Computed values

Within r²SCAN+rVV10, IrSn2Te (P-3m1) is found to have a magnetization M of 0.0 μ_B/atom.
Within r²SCAN, CaPdF4 (I4/mcm, No. 140) is found to have a bulk modulus B_0 of 86 GPa.
Within r²SCAN+rVV10, LiBiSeI2 (P3c1, No. 158) is found to have a theoretical smallest direct band-gap energy E_g,dir of 1.30 eV.
Within r²SCAN, the (0001) face of BaMo6O12 (R-3, No. 148) is found to have a non-dissociative H2 adsorption energy with the r2SCAN functional of -0.09 eV.
Lu7Ag4Cu3S14 (P3, No. 143) was studied in r²SCAN, where its mean atomic volume equals 21 Å3/atom.
SrCa2WO6 (R3, No. 146) was studied in HSE06, of the electrons alone, at long wavelengths, where its n_max − n_min equals 0.008 and its RI equals 1.932.
Within r²SCAN+rVV10, Rb2Ba3RhTa3O13 (Cmcm, No. 63) is found to have a density ρ of 7.60 g/cc, an E_hull (compound itself excluded from the hull) of 3 meV atom⁻¹ and an energy of cohesion of 6.40 eV per atom.
Mg2IrGe (P63/mmc, No. 194) was studied in r²SCAN, where its density ρ equals 7.54 g/cc, its E_hull (compound itself excluded from the hull) equals -76 meV atom⁻¹, its energy of cohesion equals 4.13 eV per atom and its density of states at the Fermi energy equals 0.26 per eV per atom.
Within r²SCAN+rVV10, the (110) face of Cs2GeCl4 (Fmm2, No. 42) is found to have a surface energy of 0.2 J/m2.
EuY2Sc2HfO8(O2)2 (Cm, No. 8) was studied in r²SCAN, where its ΔE_f equals -3.1 eV per atom.
Experiment gives SnSe2 (P-3m1) a band gap of 1.2 eV (300 K, optical absorption). tin(IV) selenide (P63mc, No. 186) was studied in HSE06, where its theoretical band gap equals 0.8 eV.
Within r²SCAN, an interstitial Cu atom (Cu_{i}) in In2WN4 (R-3, No. 148) (remark: may include the filling of a band) is found to have a Cu–host binding energy for a single guest atom of -2.12 eV.